Simulation summary

Crystal & Space group & Theory & Result & measured \\
\hline
Li3In & No. 225 & r2SCAN+rVV10 & energy of formation -0.3 eV/atom & - \\
ordered Bi2Te1.5S1.5 & No. 160 & DFT-HSE06 & theoretical least direct gap 0.73 eV; theoretical band gap with spin-orbit coupling 0.00 eV & Bi2Te1.5S1.5 (alloy, R-3m): band gap 0.2 eV (ARPES at 10-80 K) \\